Computed values

With PET-MAD-S 1.6 (machine-learned potential), we obtain for AgCu2Sn intermetallic [Pm] ([010] axis strained uniaxially by -0.8%) a volume of 16 Å³ per atom. Calculations on Na2As2SnS6 [P-3] with PBEsol yield a volume of 22 Å³ per atom. Calculations on gamma-Li3AsO4 (under biaxial strain of +0.75% in the (001) plane) with SevenNet-0+D3(BJ) (machine-learned potential) yield a volume of 11 Å³ per atom. Calculations on orthorhombic tridymite (SiO2) [C222_1] with MACE-MPA-0 (machine-learned potential) yield a volume of 16 Å³ per atom. When SiO2 (C2221) is measured, the volume is 15.08 Å³/atom (diffraction). With PET-MAD-S 1.6 (machine-learned potential), we obtain for rutile RuO2 ([001] axis strained uniaxially by -1%) a volume of 10 Å³ per atom. When unstrained RuO2 (P42/mnm) is measured, the volume is 10.46 Å³/atom (diffraction). Calculations on LaIr3GeSi [P-6m2] with PBEsol yield a volume of 17 Å³ per atom. Calculations on LaLuO3 (lanthanum lutetium oxide) [C2/m] ([010] axis strained uniaxially by +0.75%) with PBE yield a volume of 15 Å³ per atom. Calculations on Hg6ZnSeTe6 [R3m] (+1% uniaxial strain along [0001]) with Stillinger-Weber (force field) yield a volume of 32 Å³ per atom. With r²SCAN, we obtain for RhNiAl2 intermetallic [P4/mmm] a volume of 13 Å³ per atom. With r²SCAN, we obtain for KScSn2O6 (potassium scandium tin oxide) [Amm2] a volume of 13 Å³ per atom. With PBEsol, we obtain for ordered LiTa0.5Nb0.5O3 [R-3] ([11-20] axis strained uniaxially by -1%) a volume of 11 Å³ per atom. Calculations on GeSiO4 [F-43m] with PBEsol yield a volume of 19 Å³ per atom.